Simulation summary

MgRuIn (space group Amm2), -3.6% biaxial strain in the (001) plane
functional: PBEsol
average volume per atom: 16.1 Å³/atom

ScPt3Ge (space group P4mm, #99)
functional: HSE12s
average volume per atom: 18.0 Å³/atom

Sn3GeO8 (space group C222)
functional: HSE06
average volume per atom: 12.7 Å³/atom

HfCo2NiGe2 (space group P-4m2, #115)
functional: MACE-MPA-0 (machine-learned potential)
average volume per atom: 14.1 Å³/atom

Ru3CuAl4 (space group Cmmm, #65)
functional: r2SCAN-L
average volume per atom: 13.4 Å³/atom

HfTi5C4 (space group P3m1, #156), external pressure of 4 GPa
functional: HSE06
average volume per atom: 12.3 Å³/atom

cubic lanthanum aluminate (space group Pm-3m, #221)
functional: PET-MAD-S 1.6 (machine-learned potential)
average volume per atom: 10.8 Å³/atom
lab value: volume = 11.08 Å³/atom (diffraction)

C6H8In2O4 (space group P-1, #2)
functional: SevenNet-l3i5+D3(BJ) (machine-learned potential)
average volume per atom: 10.7 Å³/atom

TaRhCoPt (space group Pmmm, #47)
functional: LDA
average volume per atom: 13.5 Å³/atom

Hf3Fe (space group Cmcm, #63), (001) biaxial strain, ε = +1%
functional: r2SCAN
average volume per atom: 19.2 Å³/atom

CaAgGe (space group P63/mmc)
functional: PBEsol
average volume per atom: 21.0 Å³/atom

YTi2S4I (space group P4/mmm, #123), (001) biaxial strain, ε = -3%
functional: PBEsol
average volume per atom: 23.6 Å³/atom

KInSe (space group Cmcm)
functional: PET-MAD-S 1.6 (machine-learned potential)
average volume per atom: 31.5 Å³/atom

C26H18Se2 (space group P-1)
functional: rVV10
remark: doubtful: the cell isn't fully relaxed
average volume per atom: 10.4 Å³/atom
lab value: volume = 11.06 Å³/atom (292 K, diffraction)

Mn3Fe2Co (space group Pm, #6)
functional: r2SCAN
remark: doubtful
average volume per atom: 13.2 Å³/atom

BeHg2Se2Te (space group P3m1, #156)
functional: PBEsol
average volume per atom: 26.5 Å³/atom

CdBi2S4 (space group R-3m, #166)
functional: PET-MAD-S 1.6+D3(BJ) (machine-learned potential)
average volume per atom: 24.1 Å³/atom

silicon carbide (SiC) (space group P3m1, #156)
functional: MACE-MPA-0 (machine-learned potential)
average volume per atom: 10.6 Å³/atom
lab value: SiC (27-layer polytype, R3m): volume = 10.34 Å³/atom (diffraction)

ZrNbMo2Cr4C4 (space group I4mm, #107), external pressure of 7.5 GPa
functional: PET-OMAD-S (machine-learned potential)
average volume per atom: 11.0 Å³/atom

La2CrAlO6 (space group P4/mmm)
functional: HSE06
remark: not the ground state
average volume per atom: 11.2 Å³/atom

Au3AgIn4 (space group R3, #146)
functional: PBEsol
average volume per atom: 20.6 Å³/atom

Hg5Se4Te (space group R3m), -1.5% biaxial strain in the (0001) plane
functional: PBEsol
average volume per atom: 29.6 Å³/atom

CsNa2Au3Sb2 (space group R-3m, #166)
functional: r2SCAN
average volume per atom: 28.7 Å³/atom

CaSn2S3 (space group P-3m1)
functional: PBEsol+D3(BJ)
average volume per atom: 22.8 Å³/atom